1. TaNi5PdAl in P4/mmm: EAM (force field) atomic volume 13 Å3/atom
2. InGa2Al5As8 in Cm, Tl on the Al site (site 1 of 5), 1 in 10: B3LYP+SOC calculated maximum gap around the Fermi energy 1.738 eV, calculated highest occupied to lowest unoccupied eigenvalue gap 1.738 eV
3. MnRh2S4 in I41/amd, Cu on the Mn site, 1 in 4: HSE calculated maximum gap around the Fermi energy 1.089 eV, total magnetic moment per cell 4 μB, maximum atom-resolved spin moment 4.348 μB
4. rhombohedral beta-CuCNS: PBEsol0 calculated maximum gap around the Fermi energy 4.096 eV, calculated highest occupied to lowest unoccupied eigenvalue gap 4.096 eV [observed: band gap = 3.6 eV (beta, hexagonal (rhombohedral), powder, UV-visible absorption)]
5. CoRh3Sb8 in P1: PET-OMat-S (machine-learned potential) atomic volume 22 Å3/atom
6. ordered LaP0.8Sb0.2 in C2/m, (100) surface, 12.4 Å film: GGA-PBEsol surface energy per unit area 1.4 J/m^2
7. Hf4BiAsP2 in P-6m2, (11-20) surface, 7.5 Å film: MACE-MPA-0 (machine-learned potential) surface energy per unit area 1.4 J/m^2
8. VPt3Se5Te3 in P3m1: r2SCAN+D3(BJ) density of states within about 0.4 eV of the Fermi energy 0.341 states/eV per atom, DOS spin polarization near EF 49.94 %, maximum atom-resolved spin moment 1.914 μB
9. Mg2RuSn in P63/mmc, (11-20) surface, 9.1 Å film: r²SCAN surface energy per unit area 1.1 J/m^2
10. C15 TiCo2 in Fd-3m, Nb substituting for Co, 1 in 16: N12 density of states within about 0.4 eV of the Fermi energy 1.425 states/eV per atom
11. AlPSiS, neutral S on the P site in a sheet, 48-atom cell: r²SCAN (remark: doubtful: the cell's symmetry or starting geometry may have kept it from a lower structure) z_max − z_min of the atomic positions 4.535 angstrom, average displacement of first-nearest-neighbor atoms away from the defect site 0.075 angstrom, maximum host-atom displacement Δr_max 0.075 angstrom
12. Pb3GeO8 in P2: MACE-MPA-0 (machine-learned potential) atomic volume 13 Å3/atom